| crystal | symmetry | system | method | result | observed |
|---|---|---|---|---|---|
| Au2AgSb | P4/mmm | - | PET-MAD-S 1.6 (machine-learned potential) | bulk modulus B 93 GPa | - |
| D019 Co₃W | - | no spin | DFT (PBEsol) | unit-cell parameter a 5.043 angstrom; c-axis lattice parameter 4.037 angstrom; density 13.47 g/cc; ⟨d_NN⟩ 2.459 angstrom | Co3W (P63/mmc): a = 5.12, c = 4.116 Å (quoted from experiment) |
| Cu3Au2AgPb2 | Amm2 | - | PET-OMat-S (machine-learned potential) | volume per atom 19.4 Å³ per atom | - |
| MoCrSb4 | Cm | +1.2% biaxial strain in the (001) plane | DFT (r2SCAN) | unit-cell parameter a 10.24 angstrom; lattice constant b 3.756 angstrom; c-axis lattice parameter 8.173 angstrom; density 7.909 g/cc; ⟨d_NN⟩ 2.805 angstrom; shortest bond length from Cr to its first coordination sphere 2.744 angstrom | - |